First-principles data

RhIrO₄ in I4₁md was studied in r2SCAN, where its volume equals 10.5 Å³/atom. Within HSEsol, Li₂BaSiSe₄ in Ama2 is found to have a volume of 25.1 Å³/atom. Within PBE, LiCaSn in P6̄m2 is found to have a volume of 25.2 Å³/atom. Nb₂Zn in I4/mmm was studied in r2SCAN, where its volume equals 16.7 Å³/atom. Within r2SCAN+rVV10, FeNi2Pt in P4/mmm is found to have a volume of 12.1 Å³/atom. Within r2SCAN, Ca2Y2SiS3 in Pmmn is found to have a volume of 23.9 Å³/atom. In experiments on Sr2Co2O5 (Ima2), the volume is 13.36 Å³/atom (diffraction). Within r2SCAN+U, Sr₂Co₂O₅ in I4̄2m is found to have a volume of 13.6 Å³/atom. Within r2SCAN+U, PbMn(BO3)2 in R-3 is found to have a volume of 10.7 Å³/atom. Within r2SCAN, Ca₂BeP₂ in Pmmn is found to have a volume of 20.5 Å³/atom. Within r2SCAN, suredaite (PbSnS₃) is found to have a volume of 24.4 Å³/atom. Within r2SCAN+U, Bi₂VO₅ in I4mm is found to have a volume of 14.1 Å³/atom. SnSb₃ in R3̄m was studied in r2SCAN, where its volume equals 30.9 Å³/atom. Within PBE, OsGa3 in P42/mnm is found to have a volume of 18.4 Å³/atom. Within r2SCAN+rVV10, Li₂Mg₂Mn₃As₄ in I4̄2m is found to have a volume of 20.0 Å³/atom. Within optB86b-vdW, LaSnBr5 in Amm2 is found to have a volume of 32.6 Å³/atom. Experimentally, BPS4 (I222) has a volume of 22.15 Å³/atom (diffraction). Within r2SCANh, BPS₄ in P4̄3n is found to have a volume of 23.3 Å³/atom.